Simulation summary

When ZnAl2O4 spinel (Fd-3m) (+1.5% shear strain between [001] and [110]) is calculated with LDA, the calculated band-gap energy is 4.1 eV.

When spinel Li2MoO4 is calculated with vdW-DF-C09, the mean atomic volume is 11 Å³/atom. Experimentally, Li2MoO4 (R-3) has a volume of 13.49 Å³/atom (150 K, diffraction).